Simulation summary

According to PBE0@PBE, the (101̄0) surface plane of wurtzite CdTe (#186) (4.0 Å slab) has a calculated min. direct gap of 3.155 eV. Experimentally, CdTe (P63mc) has a band gap of 1.47 eV (film, UV-Vis absorption).
According to HSE06 hybrid DFT, the (001) surface plane of orthorhombic BaAg₂GeS₄ (#23) (15.9 Å slab) has a calculated min. direct gap of 2.096 eV.
At the HSE06 hybrid DFT level, the (11-20) surface of LaOH (R-3m) (10.0 Å film) shows a calculated min. direct gap of 3.769 eV.
According to HSE03, the (010) surface of InGa3N2As2 (Cm) (7.2 Å film) has a calculated min. direct gap of 0.808 eV.
At the r2SCAN meta-GGA level, the (110) surface plane of cubic Cs₂GeBr₆ (#225) (7.5 Å slab) shows a calculated min. direct gap of 1.623 eV.
According to HSE03, the (010) surface plane of monoclinic YScN₂ (#12) (5.0 Å slab) has a calculated min. direct gap of 0.460 eV.
At the HSE06 hybrid DFT level, the (11-20) surface of CdZn4S2Se3 (R3m) (4.0 Å film) shows a calculated min. direct gap of 3.398 eV.
At the r2SCAN+D3(BJ)-ATM level, the (010) surface plane of orthorhombic MgZn₂SSe₂ (#44) (10.0 Å slab) shows a calculated min. direct gap of 2.605 eV.
At the DFT (PBEsol) level, the (001) surface plane of monoclinic Ba₂Ag₂S₂Se (#12) (17.8 Å slab) shows a calculated min. direct gap of 1.105 eV.
According to TASK, the (100) surface plane of orthorhombic In₃P₂As (#31) (10.5 Å slab) has a calculated min. direct gap of 1.916 eV.
At the LAK level, the (110) surface plane of cubic K₂LaO₆At (#225) (9.2 Å slab) shows a calculated min. direct gap of 0.935 eV.
At the HSE06+D3 level, a 2D sheet of monoclinic ZrS₂I₂ (#12) (1 monolayer) shows a calculated min. direct gap of 2.424 eV.
At the HSE06 hybrid DFT level, the (010) surface of Sc2In2GaN5 (Immm) (9.1 Å film) shows a calculated min. direct gap of 1.919 eV.
At the HSE06+D3(BJ) level, a 2D sheet of monoclinic Bi₂Sb₄S₄Te₅ (#8) (2 ML) shows a calculated min. direct gap of 0.691 eV and a hole eff. mass (directional harmonic avg.) of 2.890 m_e.
At the AM05 level, the (100) surface plane of tetragonal Cs₂VOF₅ (#107) (9.3 Å slab) shows a calculated min. direct gap of 2.616 eV.
According to HSE06 hybrid DFT, the (110) surface plane of monoclinic CaGaI₃ (#12) (6.5 Å slab) has a calculated min. direct gap of 3.935 eV.